Simulation summary

magnesium germanium nitride (space group I-42d, No. 122), (110) slab, thickness t = 10.0 Å by HSE → computed minimum direct energy gap 3.224 eV; vs expt.: MgGeN2 (Pna21): band gap 4.28 eV (film, optical transmittance)
Mg8SiSn3 (space group Pm-3m, No. 221) by GW (G0W0@r2SCAN) → computed minimum direct energy gap 0.363 eV
Cs2AgCl7 (space group I4/mmm), (010) surface, 15.1 Å film by mBEEF → computed minimum direct energy gap 1.114 eV
YInSe3 (space group P21/m, No. 11) by GGA-PBEsol → computed minimum direct energy gap 1.266 eV
Cd2HgZn2S5 (space group Cm, No. 8), (010) slab, thickness t = 4.0 Å by HSE → computed minimum direct energy gap 3.041 eV
YSeO3F (space group P21/m), (010) surface, 14.0 Å film by r²SCAN → computed minimum direct energy gap 4.417 eV
RhAsP (space group P21/c, No. 14), (100) slab, thickness t = 10.9 Å by HSE → computed minimum direct energy gap 0.403 eV
Be2Zn3SSe4 (space group Cm, No. 8), (010) slab, thickness t = 3.8 Å by HSE → computed minimum direct energy gap 4.021 eV
strontium peroxide (space group Cmcm, No. 63) by HSE12 → computed minimum direct energy gap 5.352 eV
α-zirconium nitride chloride, free-standing 2D crystal, 3-layer-thick film by DFT-LDA → computed minimum direct energy gap 1.778 eV; vs expt.: bulk ZrNCl (R-3m): smallest direct gap 3.4 eV (at an unstated temperature, by optical absorption)
Li3NbO4 (space group I4/mmm), (100) surface, 10.2 Å film by HISS+SOC → computed minimum direct energy gap 3.805 eV
scandium oxyiodide (space group C2/m, No. 12), free-standing 2D crystal, number of layers: 1 by vdW-DF3-opt2 → computed minimum direct energy gap 1.998 eV
Sc6TaO12 (space group R-3), (11-20) surface, 9.2 Å film by GAM → computed minimum direct energy gap 3.235 eV
Al3B2As5 (space group R3m), (11-20) surface, 3.7 Å film by HSE → computed minimum direct energy gap 1.799 eV
Ga2AlN2P (space group Imm2, No. 44), (100) slab, thickness t = 8.5 Å by r2SCAN+SOC → computed minimum direct energy gap 2.150 eV
CaH2F4 (space group Fddd, No. 70), (010) slab, thickness t = 7.5 Å by HSE → computed minimum direct energy gap 9.054 eV
Na2HgF4 (space group C2/m, No. 12) by HSEsol → computed minimum direct energy gap 4.436 eV
lanthanum vanadate (space group I41/a, No. 88), (001) slab, thickness t = 14.8 Å by HSE → computed minimum direct energy gap 4.620 eV
Mo2S3Te (space group P2/m, No. 10) by HSE06+D3 → computed minimum direct energy gap 1.706 eV
Ba2PN3 (space group P-1, No. 2), (001) slab, thickness t = 6.3 Å by HSE → computed minimum direct energy gap 1.081 eV
B5As3Sb2 (space group C2) by DFT-LDA → computed minimum direct energy gap 1.886 eV
Rb2KOCl (space group Cmcm, No. 63), (110) slab, thickness t = 15.8 Å by HSE → computed minimum direct energy gap 1.771 eV
HgZnSe2 (space group I-42d, No. 122), (110) slab, thickness t = 6.3 Å by N12-SX → computed minimum direct energy gap 2.071 eV
Hf2ZrSiC4 (space group P3m1), (11-20) surface, 7.0 Å film by HSE12s → computed minimum direct energy gap 1.563 eV